Na2MnGe2Se6 (I4/mcm) by r2SCANh -> theoretical band-gap energy 2.5 eV [experimental value: optical gap = 1.93 eV (an indirect gap, at an unstated temperature, by UV-vis-NIR spectroscopy)]
pyrite-type NiS2 (Pa-3) by PBE0 -> theoretical band-gap energy 3.0 eV [experimental value: band gap = 0.27 eV (vaesite, 300 K, approximate value)]